Simulation summary

crystal, symmetry, case, method, volume [Å³ per atom], lab value
Co2Sn3, P-3m1, -, r2SCAN, 17.5, -
InAl2P2Sb, Cm, -, PBEsol, 24.6, -
TaMo2W3, P4/mmm, -, PBEsol, 15.8, -
α-germanium telluride, -, under an applied pressure of 1 GPa, PET-MAD-S 1.6 (machine-learned potential), 27.0, GeTe (Fm-3m) at ambient pressure: volume = 27.27 Å³/atom (diffraction)
L21 LuCu2In, -, -, LDA, 16.2, volume = 17.24 Å³/atom (diffraction)
Mg4AuAl, I422, -, BLYP+SOC, 21.2, -
Cu2GaGe3, P-4m2, -, r²SCAN+rVV10, 16.4, -
ScZrBi, P4/nmm, -, MACE-MPA-0 (machine-learned potential), 24.5, -